First-principles data

compound & space group & system & functional & remark & B_0 [GPa] & lab value \\
\hline
ordered SnS0.5Se0.5 & R-3m & - & DFT (LDA) & - & 61 & - \\
AuGaLuSc & F-43m & - & PET-OMat-S (machine-learned potential) & - & 84 & - \\
SnSi4C5 & R3m & - & GFN1-xTB (tight binding) & - & 199 & - \\
In3P2Sb & P3m1 & - & DFT-PBEsol & - & 55 & - \\
AsPPbZn & I212121 & - & PET-OMAD-S (machine-learned potential) & - & 57 & - \\
N2SiZn & R3m & - & PET-MAD-S 1.6 (machine-learned potential) & - & 186 & - \\
Ga3Sn & Cm & - & MACE-MPA-0 (machine-learned potential) & - & 42 & - \\
ordered Ga0.5Al0.5N & P3m1 & - & SevenNet-0 (machine-learned potential) & - & 190 & - \\
Hg6S2SeTe3 & Cm & - & SevenNet-0 (machine-learned potential) & - & 36 & - \\
KMgSb & P4/nmm & - & PET-OMat-S (machine-learned potential) & - & 22 & - \\
Pb2SeSn2Te3 & P4/mmm & - & MACE-MPA-0 (machine-learned potential) & - & 39 & - \\
CrMoN2 & P-3m1 & - & MACE-MPA-0 (machine-learned potential) & - & 411 & - \\
LaYAl2O6 & P-3m1 & - & SevenNet-0 (machine-learned potential) & - & 157 & - \\
CoNi6Pt & P4/mmm & - & PET-OMat-S (machine-learned potential) & - & 203 & - \\
CoNiSn4 & P4/mmm & - & MACE-MPA-0 (machine-learned potential) & - & 80 & - \\
BiLiO3 & R-3c & - & DFT-PBE & - & 106 & - \\
anatase O2Ti & I41/amd & - & DFT-PBEsol & - & 192 & bulk modulus 179 GPa (anatase) \\
L12 Al3Ti & - & - & DFT-r2SCAN & - & 116 & Al3Ti (I4/mmm): bulk modulus 97 GPa (ultrasonic pulse echo) \\
HfSSe & P3m1 & - & PET-OMAD-S+D3(BJ) (machine-learned potential) & - & 45 & - \\
HfN8Si5 & I-4 & - & GFN1-xTB (tight binding) & doubtful: the cell is unstable against strain in DFT & 189 & - \\
ordered Cd0.5Zn0.5Te & P3m1 & - & DFT-PBE & - & 38 & - \\
AlC3SiTa5 & R3m & - & SevenNet-l3i5 (machine-learned potential) & - & 197 & - \\
SeZn & P6222 & - & PBE+D3(BJ) & - & 70 & SeZn (F-43m): bulk modulus 62.5 GPa \\
Co3Fe2Ni2Pd & Pmm2 & - & MACE-MPA-0 (machine-learned potential) & - & 182 & - \\
LaN & Fm-3m & on the lattice of InN & DFT-PBE & - & 352 & LaN (rocksalt (B1), Fm-3m): bulk modulus 135 GPa (powder, 300 K, high-pressure XRD) \\
Ba2LaS6Ta & Fm-3m & at 4 GPa & DFT-PBEsol & - & 85 & - \\
ordered Ge0.4Sn0.6O2 & Cmmm & - & DFT-PBE & - & 183 & - \\
Al2GaInSb4 & R3m & - & DFT-PBEsol & - & 50 & - \\
GePd6Si2 & P-62c & - & SevenNet-0 (machine-learned potential) & - & 162 & - \\
AuPt & Pm-3m & - & DFT-PBE & - & 184 & - \\
C8Si4Ta3Zr & I-4m2 & - & PET-OMAD-S (machine-learned potential) & - & 193 & - \\
YGaO3 & P63cm & on the lattice of ScGaO3 & DFT-PBEsol & - & 266 & - \\